We ran BEEF-vdW on FePdS2 in P-6m2 (at 16 GPa) (remark: doubtful) and found that its spin polarisation near the Fermi level is -13.22 % and its largest single-site spin moment (m_max) is 1.443 Bohr magnetons.
We ran GGA-PBEsol on In₂PbFeCl₆ in No. 148 and found that its spin polarisation near the Fermi level is -100 % and its largest single-site spin moment (m_max) is 3.413 Bohr magnetons.
We ran GGA-PBEsol on Ti₅Co₄Al in No. 123 ((110) biaxial strain, ε = -3%) and found that its spin polarisation near the Fermi level is 2.59 %, its largest single-site spin moment (m_max) is 0.571 Bohr magnetons and its mean biaxial stress (tension positive) is -7.383 GPa.
When V₂CoNiSi₂ in No. 115 is calculated with revTPSS (remark: doubtful), the spin polarisation near the Fermi level is 50.47 %.
When UMn2Sn2 in I4/mmm is calculated with HSE (remark: not the ground state), the spin polarisation near the Fermi level is 13.75 % and the largest single-site spin moment (m_max) is 3.942 Bohr magnetons.
We ran r²SCAN on TiMoWO₉ in No. 99 and found that its spin polarisation near the Fermi level is -61.19 %.
When Sc₃CoZn₂ in No. 123 is calculated with GGA-PBEsol, the spin polarisation near the Fermi level is 2.72 %.
We ran GGA-PBEsol on Tm₂PdPtBi₂ in No. 115 (cell parameters taken from Tm₂PdPtSb₂) and found that its spin polarisation near the Fermi level is -88.69 % and its largest single-site spin moment (m_max) is 1.486 Bohr magnetons.
When Nb₂VCr₂N₅ in No. 160 is calculated with GGA-PBEsol, the spin polarisation near the Fermi level is -35.90 % and the largest single-site spin moment (m_max) is 2.310 Bohr magnetons.
When CmPt₂ in No. 227 (uniaxial ε_[111] = +1%, ε_⊥ = 0) is calculated with GGA-PBEsol (remark: doubtful), the spin polarisation near the Fermi level is -4.55 %.
We ran HSE on MnWP₂ in No. 194 (remark: doubtful) and found that its spin polarisation near the Fermi level is -35.69 %.
When CeCoSi in No. 129 (uniaxial ε_[001] = +1.5%, ε_⊥ = 0) is calculated with GGA-PBEsol, the spin polarisation near the Fermi level is 78.24 %, the largest single-site spin moment (m_max) is 0.635 Bohr magnetons, the strain energy is 0.963 meV/atom and the axial stress under uniaxial loading (tensile positive) is 1.544 GPa.
We ran GGA-PBEsol on MnFe₃Pd₃Ni in No. 25 ((001) biaxial strain, ε = +0.8%) and found that its spin polarisation near the Fermi level is -54.42 %, its largest single-site spin moment (m_max) is 3.436 Bohr magnetons, its strain energy is 1.895 meV/atom and its mean biaxial stress (tension positive) is 2.926 GPa.
We ran r²SCAN on RhAgP₂O₈ in No. 12 and found that its spin polarisation near the Fermi level is -22.18 % and its largest single-site spin moment (m_max) is 0.440 Bohr magnetons.
We ran r²SCAN on La₂Fe₂O₃S₂ in No. 139 (under uniaxial strain of -2.4% in the [110] direction) and found that its spin polarisation near the Fermi level is -99.73 %, its largest single-site spin moment (m_max) is 3.539 Bohr magnetons, its strain energy is 5.005 meV/atom and its axial stress under uniaxial loading (tensile positive) is -4.117 GPa. Experiment gives unstrained La2Fe2O3S2 (anti-Sr2MnO2Mn2Sb2 type, tetragonal, I4/mmm) an ordered moment of 3.3 μB (for Fe, 1.8 K, neutron powder diffraction).
We ran DFT-LDA on CrS in No. 194 (remark: not the ground state) and found that its spin polarisation near the Fermi level is 37.96 %.
When NiAgF₄ in No. 65 is calculated with SCAN+rVV10, the spin polarisation near the Fermi level is 99.20 % and the largest single-site spin moment (m_max) is 1.562 Bohr magnetons.
We ran GGA-PBEsol on Ru₃RhCo₆ in No. 156 (under uniaxial strain of +1.5% in the [11̄00] direction) and found that its spin polarisation near the Fermi level is -9.03 %, its largest single-site spin moment (m_max) is 1.683 Bohr magnetons and its axial stress under uniaxial loading (tensile positive) is 5.838 GPa.
When FeCo2Ga3 in P4/mmm (+2% biaxial strain in the (001) plane) is calculated with r²SCAN, the spin polarisation near the Fermi level is -12.37 % and the largest single-site spin moment (m_max) is 1.944 Bohr magnetons.
When UCo₂ in No. 227 is calculated with GGA-PBEsol, the spin polarisation near the Fermi level is 24.81 % and the largest single-site spin moment (m_max) is 0.677 Bohr magnetons.
We ran GGA-PBEsol on Mn2Fe3Ni2 in I4mm (-2% biaxial strain in the (110) plane) (remark: doubtful: the cells may be in different spin or electronic states, so their differences needn't come from the stated change) and found that its spin polarisation near the Fermi level is 19.87 %, its largest single-site spin moment (m_max) is 1.886 Bohr magnetons and its strain energy is -1.808 meV/atom.
When RbTiBr₃ in No. 194 ((112̄0) biaxial strain, ε = -2.4%) is calculated with GGA-PBEsol (remark: doubtful), the spin polarisation near the Fermi level is 70.80 %.
When Co₂Ga₂Se₅ in No. 164 (P = 3 GPa) is calculated with rVV10, the spin polarisation near the Fermi level is 90.22 % and the largest single-site spin moment (m_max) is 0.993 Bohr magnetons.
When CoNiCl₆ in No. 162 is calculated with rev-vdW-DF2, the spin polarisation near the Fermi level is 98.61 % and the largest single-site spin moment (m_max) is 0.733 Bohr magnetons.